First-principles data

mBJ run on Mg₂SnSi₂O₈ [C2/m, No. 12] finished: hole eff. mass (directional harmonic avg.) = 3.517 m₀
DFT-PBEsol run on La₃RuGa [Fmmm, No. 69] finished: ΔHf = -0.36 eV per atom
DFT-PBEsol run on Sr₂CoPd₃Al₄ [P-4m2, No. 115] finished: ΔHf = -0.58 eV per atom
r2SCAN0 run on B20 RuGe [P213], +1.5% uniaxial strain along [001] (remark: doubtful) finished: photon energy at which the absorption coefficient reaches 10 μm⁻¹ = 1.361 eV, R(589 nm) = 46.58 %, optical constant n at 589 nm = 4.866, absorption index k at 589 nm = 1.423, optical constant n at 193 nm = 2.736, absorption index k at 193 nm = 2.204
HSE06+D3 run on RuO₄ (ruthenium tetroxide) [C2/c, No. 15], at a pressure of 6 GPa finished: mean atomic volume = 12.6 Å^3/atom
SevenNet-0 (machine-learned potential) run on Zr₅CrN₆ [C2/m, No. 12] (remark: not the ground state) finished: ΔHf = -1.43 eV per atom
SevenNet-l3i5 (machine-learned potential) run on Ni2Pd2In5Bi [P3m1] finished: ΔHf = -0.25 eV per atom
TPSS run on TiGe [P63/mmc] finished: mean atomic volume = 20.9 Å^3/atom
EAM (force field) run on Ag₅Pt₄Ni [Pmmm, No. 47] (remark: without LO-TO splitting) finished: highest Γ-point phonon frequency = 206 cm^-1
DFT-PBEsol run on K₂ScH₅ [P4/mmm, No. 123] finished: elastic stiffness c13 = 5.33 GPa, elastic stiffness c33 = 63.58 GPa, elastic stiffness c44 = 6.66 GPa, Poisson's ratio νH in the Hill approximation = 0.251, aggregate compressional wave velocity VP = 4.446 km s⁻¹, speed of sound (shear waves, polycrystal) = 2.562 km s⁻¹
HISS run on FeCoSi [Pnma, No. 62], at a pressure of 5 GPa (remark: doubtful: the run may have ended in a false, metastable or unconverged electronic or spin state) finished: net magnetic moment μ = 1.23 Bohr magnetons per atom
BEEF-vdW run on CoCuAl2 [P4/mmm] finished: net magnetic moment μ = 0.13 Bohr magnetons per atom
DFT (r2SCAN) run on K2Li2SrP2 [R-3m], -2% biaxial strain in the (0001) plane finished: (0001) out-of-plane strain = 5.063 %
DFT (r2SCAN) run on CaCo₂As₂ [I4/mmm, No. 139] finished: DOS near EF (about ±0.2 eV) = 0.437 states/eV per atom, electron spin polarization in an energy window around EF = 13.87 %, maximum local spin moment = 0.869 μ_B [measured: ordered moment 0.37 μB (for Co, 10 K, saturation magnetisation)]
DFT-PBEsol run on Ag5Ga2 [P-1] finished: DOS near EF (about ±0.2 eV) = 0.269 states/eV per atom
SOGGA11 run on MnPtCoSn [F-43m, No. 216] finished: net magnetic moment μ = 1.36 Bohr magnetons per atom